First-principles data

r²SCAN run on Mg3Cu2O5 (Immm) finished: magnetization M = 0.20 Bohr magnetons per atom
revPBE run on Cd2AsI (P-6m2, hexagonal) finished: density of electronic states g(E) within roughly 0.2 eV on either side of the Fermi level = 0.218 states/eV per atom, average Fermi velocity = 4.745 10⁵ m/s
GGA-PBEsol run on 2H-silicon carbide, biaxial ε∥ = +1%, (0001) plane (remark: without LO-TO splitting) finished: ω_max(Γ) = 817 cm⁻¹ [lab value: unstrained SiC (3C (zinc blende), F-43m): highest zone-centre phonon = 797.5 cm⁻¹ (292 K, FTIR reflectance)]
r²SCAN run on MnFe3 (Pm-3m, cubic), biaxial ε∥ = +0.5%, (001) plane (remark: doubtful) finished: calculated band gap = 0.00 eV
DFT-LDA run on LiTl2InF6 (Fm-3m, cubic), +1% uniaxial strain parallel to [001] finished: calculated lowest direct bandgap = 3.844 eV
WC run on zirconium silicate (ZrSiO4) (Cmmm, orthorhombic), in the unit cell of ZrGeO4 finished: hole effective mass mh* harmonically averaged over directions = 1.750 m0
DFT-LDA run on Mg2Ni (I4/mcm, tetragonal) finished: Hill shear modulus = 34.11 GPa, Hill-averaged Young's modulus = 88.39 GPa, total energy with respect to the P6222 structure = 2.88 meV atom⁻¹, ν (Hill average) = 0.296, longitudinal sound velocity vl (polycrystalline) = 5.642 km/s, transverse sound velocity vt of the polycrystalline aggregate = 3.040 km/s
GGA-PBE run on TiSiO4 (Pmma) (remark: without LO-TO splitting) finished: ω_max(Γ) = 1128 cm⁻¹
DFT-LDA run on tellurium (Te) (P4/mmm, tetragonal) finished: density of electronic states g(E) within roughly 0.4 eV on either side of the Fermi level = 0.570 states/eV per atom
PBE+D3(BJ) run on B3 silver bromide (remark: without LO-TO splitting) finished: ω_max(Γ) = 113 cm⁻¹ [lab value: AgBr (Fm-3m): highest zone-centre phonon = 85 cm⁻¹ (25 K, far-infrared reflection)]
DFT-LDA run on Sr2OCl2 (Cmmm, orthorhombic) finished: average electron effective mass = 0.59 m0
PBE+D3(BJ) run on YBr3 (C2/m) finished: mean bond length between the Br site and its 2 nearest neighbours = 2.794 Å